Crystal  Space group  System  Functional  Result  experiment
Ni3Ga2TiO8  R-3m  -  DFT-r2SCAN  heat of formation -1.98 eV per atom  -
alpha-SnS  Pnma  -  r2SCAN+rVV10  bulk modulus 32 GPa  bulk modulus 36.6 GPa (synchrotron powder XRD under pressure)
Ti$_4$N$_3$  Pm$\bar{3}$m  Va$_{\mathrm{N}}^{0}$ center, N-rich  DFT-r2SCAN  formation energy 3.16 eV  -
BaSn$_3$S$_4$ (11$\bar{1}$)  Pm  -  r2SCAN+rVV10  surface energy σ 0.43 J m⁻²  -
CeCu4Al  Cmmm  -  DFT-r2SCAN  heat of formation -0.27 eV per atom  -
Cd$_3$Zn$_2$TeSe$_4$  Cm  -  DFT-HSE06  calculated minimum direct band gap 1.61 eV  -
Co3CuAl4  P4/mmm  -  DFT-r2SCAN  rigidity modulus 109 GPa; tensile modulus 269 GPa  -
Zr2N  P42/mnm  -  r2SCAN+rVV10  cell volume per atom 16.0 Å³ per atom  -